Computed values

Formula	Space group	Functional	Volume [Å³ per atom]	experiment
perovskite dysprosium orthochromite	-	r²SCAN+U	10.9	volume 10.97 Å³/atom (diffraction)
BaCu2As2	I4/mmm, tetragonal	r2SCAN meta-GGA	20.8	-
BaRu3O9	P2_1/m, monoclinic	r2SCAN meta-GGA	12.8	-
PbF4 (lead(IV) fluoride)	I4/mmm, tetragonal	r²SCAN+rVV10	14.1	volume 14.48 Å³/atom (diffraction)
V2Te9	C2/c, monoclinic	r²SCAN+rVV10	31.6	-
Hg5TeS4	P3m1, trigonal	r²SCAN+rVV10	27.3	-
double perovskite lanthanum nickel manganese oxide	P2_1/c, monoclinic	r²SCAN+U	11.7	-
KSnAs	P63mc	r²SCAN+rVV10	31.0	volume 31.21 Å³/atom (diffraction)
M'-ytterbium orthotantalate	-	r2SCAN meta-GGA	11.9	volume 11.96 Å³/atom (diffraction)
K5La4Si4O16F	I-4, tetragonal	r2SCAN meta-GGA	14.4	-
SrMgNiH4	P2_13, cubic	r2SCAN meta-GGA	11.6	volume 11.71 Å³/atom (diffraction)
CaNi2Fe(PO4)3	Imma	r²SCAN+U	11.5	-
GaCrO3	C2/c, monoclinic	r²SCAN+U	10.5	-
CuGaTe2	R3m	r²SCAN+rVV10	27.1	-
CuSb2F12 (copper(II) hexafluoroantimonate)	P-1, triclinic	r²SCAN+rVV10	12.7	-
PdSnSe4	C2/m, monoclinic	r²SCAN+rVV10	23.4	-